UNa2F6 (P-1) / r2SCAN+U / average volume per atom: 13 A^3/atom; vs lab value: UNa2F6 (P3): volume 13.01 Å³/atom (diffraction)
AgF3 (R-3c) / DFT-PBE / magnetic moment: 0.0 μ_B/atom
CeFeSi2 (Cmcm) / DFT-PBE / bulk modulus B: 126 GPa
perovskite KVF3 (Pm-3m) / r2SCAN+U+rVV10 fit to orders, Monte Carlo / antiferromagnetic ordering temperature T_N by total-energy mapping: 109 K; vs lab value: Néel temperature 120 K (perovskite)
YRbTe2 (P63/mmc) / DFT-PBE / E_form: -1.4 eV per atom
FeLa3Sb6 (C222) / DFT-r2SCAN / mass density: 6.76 g/cm^3 / energy relative to competing phases: 49 meV/atom / cohesive energy of the solid: 4.06 eV per atom / density of states at the Fermi level: 0.32 per eV per atom
HfMoO4(TeO3) (R3) / DFT-r2SCAN / E_form: -2.3 eV per atom
NbReO10P2 (P-1) / DFT-r2SCAN / maximum on-site magnetic moment: 0.78 μB / μ_0M_s: 0.00 T / abs(P(EF)): 0.0 % / energy of the lowest non-ferromagnetic order relative to the ferromagnetic state: -11 meV per magnetic atom
CBr3F (Pnma) / r2SCAN+rVV10 / magnitude of the lattice energy: 55.1 kJ/mol
RbAg2VS4 (I-42m) / DFT-PBE / magnetic moment: 0.0 μ_B/atom
cubic AlGdO3 / DFT-r2SCAN / E_form: -3.5 eV per atom; vs lab value: AlGdO3 (perovskite, Pnma): formation enthalpy -1785 kJ/mol (298 K)
BiCsS2 (P21/c) / DFT-r2SCAN / E_form: -0.9 eV per atom
MgZnS2 (P3m1) / DFT-PBE / average volume per atom: 22 A^3/atom
K4Ra2SnAs4 (Cc) / DFT-r2SCAN / mass density: 4.25 g/cm^3 / energy relative to competing phases: -36 meV/atom / cohesive energy of the solid: 2.73 eV per atom
FrRbHfF6 (F-43m) / DFT-r2SCAN / magnetic moment: 0.0 μ_B/atom
MnSr2As2 (Ibam) / r2SCAN+rVV10 / average volume per atom: 27 A^3/atom
ReCr3O7F (Amm2) / DFT-r2SCAN / maximum on-site magnetic moment: 2.30 μB / μ_0M_s: 0.00 T / energy of the lowest non-ferromagnetic order relative to the ferromagnetic state: -14 meV per magnetic atom
GdNa3F6 (P21/m) / r2SCAN+rVV10 (remark: the magnetic order is undecided) / maximum on-site magnetic moment: 6.85 μB / μ_0M_s: 0.00 T / energy of the lowest non-ferromagnetic order relative to the ferromagnetic state: 0.0 meV per magnetic atom
PaLaO4 (P4/mmm) / DFT-r2SCAN / magnetic moment: 0.0 μ_B/atom
tetragonal Ruddlesden-Popper Sr3Hf2O7 (I4/mmm) / r2SCANh / theoretical Eg: 5.1 eV
CaLa2MgAl2 (P-3m1) / DFT-PBE / theoretical Eg: 0.0 eV
K3Ag3F13 (P-1) / DFT-r2SCAN / average volume per atom: 16 A^3/atom
LiFe2O3 (Cc) / r2SCAN+U / maximal altermagnetic spin-splitting energy: 0.12 eV / average AM spin splitting: 0.036 eV / energy gain of the most stable altermagnetic configuration over the lowest non-altermagnetic one: 10.5 meV per magnetic atom
TiK2SiO5 (C2/m), compare: mixture / LDA against the same mixture / E(compound) − E(competing-phase mixture) in DFT-LDA: 70 meV/atom